Simulation summary

| Crystal | Symmetry | observed | Theory | Remark | Net moment [μB/atom] |
|---|---|---|---|---|---|
| Ga2Ti2O7 | P2/m | - | r²SCAN | - | 0.00 |
| HfTi2Ta3 | P3m1 | - | r²SCAN | - | 0.00 |
| CrB-type MnB | - | saturation moment per atom = 0.77 μB (10 K, vibrating-sample magnetometry) | r²SCAN | - | 1.04 |
| rosiaite (PbSb2O6) | - | - | r²SCAN | - | 0.00 |
| Ti2SiC | R-3m | - | r²SCAN | - | 0.00 |
| Ca4Tl3Sn | P4/mmm | - | r²SCAN | - | 0.00 |
| La14P12Br3 | I4/m | - | r²SCAN+rVV10 | - | 0.00 |
| Mo2GaN | P63/mmc | - | r²SCAN | - | 0.00 |
| MgVO2 | Fd-3m | - | r²SCAN | - | 0.00 |
| Lu2Hf4Ga3N3 | Cmcm | - | r²SCAN | - | 0.00 |
| Ta4CO | P-3m1 | - | r²SCAN | - | 0.00 |
| Co3CuSi8 | P4/mmm | - | r²SCAN | - | 0.00 |
| ZnIn2SnP4 | I-42m | - | r²SCAN | - | 0.00 |
| Zn2MnO3 | Pmc21 | - | r²SCAN | - | 0.00 |
| ZrReSi | P4/nmm | - | r²SCAN | the magnetic order is undecided | 0.10 |
| Ta4CN | P312 | - | r²SCAN+rVV10 | - | 0.00 |
| ScFe2SiC | Cmcm | - | r²SCAN | - | 0.00 |
| TeO3 | P42/mnm | - | r²SCAN+rVV10 | - | 0.00 |
| Ti2Ge | P-62m | - | r²SCAN | - | 0.00 |
| TlGa3O6 | Pna21 | - | r²SCAN+rVV10 | - | 0.00 |
| V2B | I4/mcm | - | r²SCAN | - | 0.00 |
| Mn4Fe10AlB4 | P-42m | - | r²SCAN | - | 1.79 |
| Zn2Mn3Cr3VSbS8 | P31m | - | r²SCAN | the magnetic order is undecided | 0.00 |
| HfNF | I41md | - | r²SCAN | - | 0.00 |
| Hf3Ta5C4 | Pmc21 | - | r²SCAN | - | 0.00 |
| MgAl2Te2O10 | P42/mnm | - | r²SCAN | - | 0.00 |
| HoPtAl | P-62m | - | r²SCAN | 4f moments left out | 0.00 |
| Gd3ZrO | Pm-3m | - | r²SCAN | - | 0.00 |
| TiNi3PtAl | I4/mmm | - | r²SCAN | - | 0.00 |
| CsCl-type ScAl | - | - | r²SCAN | - | 0.00 |
| Nd2PtSi3 | Fmmm | - | PBEsol | 4f moments left out | 0.00 |
| Sc5Fe2Bi | P4/mmm | - | r²SCAN | the magnetic order is undecided | 0.21 |